Calculated properties

Q: What does DFT (r2SCAN) give for Ca2MgGe2O7 (P-421m)?
A: The calculated Eg^dir is 4.43 eV.

Measurements on Ir2Sr (cubic Laves phase C15 (MgCu2 type), Fd-3m) find a bulk modulus of 148.7 GPa.
Task: estimate the DFT (r2SCAN) result for Ir2Sr (P63/mmc).
Answer: K0 162 GPa

Q: What does DFT (r2SCAN) give for CoNi2Te4 (Imma) (remark: metallic, and in good metals electrons carry most of the heat)?
A: The ratio of bulk to shear moduli (K/G) is 2.26, the longitudinal elastic wave velocity (vl) is 4.27 km/s, the transverse wave speed cT is 2.25 km/s, the average sound velocity is 2.52 km/s, the TD is 270 K and the κph,min is 0.64 W m⁻¹ K⁻¹.

Q: What does r2SCAN+rVV10 give for C12H16Br2N2Na2O7S2 (C2)?
A: The mean Bader atomic volume of bromine is 33.2 Å^3.

Task: estimate the DFT (r2SCAN) result for AgGaO5S (C2/c).
Answer: shear modulus 28.1 GPa, Young's modulus 76.5 GPa, lateral contraction ratio ν 0.36, mass per unit volume 5.16 g/cm3, bulk modulus 85.5 GPa and universal anisotropy index A^U 4.1

Task: estimate the r2SCAN+rVV10 result for Tl2AgICl6 (C2/m).
Answer: 3p-projected electron count per Cl site in the occupied bands 5.4 and band center ε_3p − E_VBM of occupied Cl states -2.83 eV

Task: estimate the DFT (r2SCAN) result for Ga3PdBa4 (Pmm2).
Answer: bulk modulus 25.1 GPa

Q: What does r2SCAN+rVV10 give for RbNa2Ag3Sb2 (R-3m)?
A: The mn* parallel to the (001) plane is 0.17 m0 and the me* along c is 2.9 m0.

Task: estimate the r2SCAN+U result for NpSr2K3O6 (C2/m).
Answer: magnetization M 0.17 μ_B/atom

Task: estimate the DFT (r2SCAN) result for NpCa2SrN4 (Imma).
Answer: magnetization M 0.00 μ_B/atom

Task: estimate the DFT (r2SCAN) result for SrIn4Ge2 (Cmmm).
Answer: Fermi-level DOS projected onto Sr 4d orbitals (per eV per Sr atom) 0.33, Fermi-level DOS projected onto In 5s orbitals (per eV per In atom) 0.19, Fermi-level DOS projected onto In 5p orbitals (per eV per In atom) 0.23, Fermi-level DOS projected onto Ge 4s orbitals (per eV per Ge atom) 0.051 and Fermi-level DOS projected onto Ge 4p orbitals (per eV per Ge atom) 0.46

Q: What does DFT (r2SCAN) give for Mn2ZrMgGe2 (P4mm)?
A: The 4p-projected electron count per Ge site in the occupied bands is 3.6 and the centroid of the occupied Ge 4p PDOS (EF = 0) is -3.05 eV.